Compound & Space group & System & Theory & Result & observed \\
\hline
O8Sn3Zr & Immm, orthorhombic & - & r2SCAN & heat of formation -2.3 eV atom⁻¹ & - \\
AlTaO4 & C2/m & - & HSE06 & calculated E_g 5.8 eV & - \\
AlMoO3 & P-6m2 & - & r²SCAN+U & maximum on-site magnetic moment 1.77 Bohr magnetons; J_s 0.00 T; energy of the lowest non-ferromagnetic order relative to the ferromagnetic state -99 meV per magnetic atom & - \\
Sb4O5Cl2 & P21/c & - & r²SCAN+rVV10 with the gap of HSE06, with independent particles & k (film, λ = 193 nm) 1.47; refractive index n of the film at 193 nm 2.24 & - \\
CuBeSe2 & P-4m2 & spin-orbit: if heavy & phonons alone in r²SCAN, at 300 K & phonon-limited electrical resistivity at 300 K (r2SCAN, including any spin-orbit correction) 33.75 micro-ohm cm; electron MFP at 300 K (r²SCAN, incl. SOC correction if any) 6.3 nm & - \\
BBeTa & I-4m2, tetragonal & - & r2SCAN & atomic volume 10 Å³/atom & - \\
Fe2H6Ir & R-3m, rhombohedral & - & r2SCAN & calculated E_g 0.0 eV & - \\
Co2InSc & Fm-3m, cubic & - & r2SCAN & maximum on-site magnetic moment 1.44 Bohr magnetons; J_s 0.00 T; magnitude of the spin polarization at the Fermi level 0.00 %; energy of the lowest non-ferromagnetic order relative to the ferromagnetic state -138 meV per magnetic atom & - \\
MgHfSb2O8 & Immm & (100) surface & r2SCAN & ionisation energy 7.7 eV & - \\
AlGaRb2Sn4 & Cc, monoclinic & temperature: 300 & PBEsol & phonon thermal conductivity κ_ph in the best heat-conducting direction at 300 K (Boltzmann transport, PBEsol functional) 0.58 W m⁻¹ K⁻¹; average lattice thermal conductivity of the isotopically pure crystal at 300 K (BTE, PBEsol) 0.50 W m⁻¹ K⁻¹; 4ph share of the total scattering rate of heat-carrying phonons in a PBEsol phonon BTE calculation at 300 K 17.5 %; PBEsol BTE phonon MFP at 50% thermal conductivity accumulation at 300 K 9.9 nm; κ_lat (a axis, 300 K, PBEsol BTE) 0.58 W m⁻¹ K⁻¹; κ_ph,b (300 K, PBEsol BTE) 0.58 W m⁻¹ K⁻¹ & - \\
Au3Ge2P6Si3 & I-43m, cubic & - & r2SCAN & shear modulus 47 GPa & - \\
Ba3CdCo2O6 & Pnma, orthorhombic & - & r²SCAN+U & ρ_calc 6.28 g/cm^3; formation energy ΔE_cp relative to the most competing phases 30 meV/atom & - \\
GeTe3Tl3 & R-3, rhombohedral & temperature: 600, bands: hse06, carriers: holes, doping: 19 & r²SCAN's bands fitted to HSE06's (with spin-orbit coupling) & band gap used in the calculation (HSE06 with spin-orbit coupling) 0.91 eV & - \\
Al2GaTi & I4/mmm, tetragonal & - & r2SCAN & magnetization M 0.0 μB per atom & - \\
MgN2Si & Pmc2_1, orthorhombic & - & r2SCAN & bulk elastic modulus 186 GPa & MgN2Si (Pna21): bulk modulus 184 GPa (powder) \\
InLi2Pt & P4/nmm, tetragonal & - & r2SCAN & ρ_calc 8.30 g/cm^3; formation energy ΔE_cp relative to the most competing phases 69 meV/atom; cohesive energy (E_coh) 3.37 eV atom⁻¹; electronic DOS g(E_F) 0.31 per eV per atom & - \\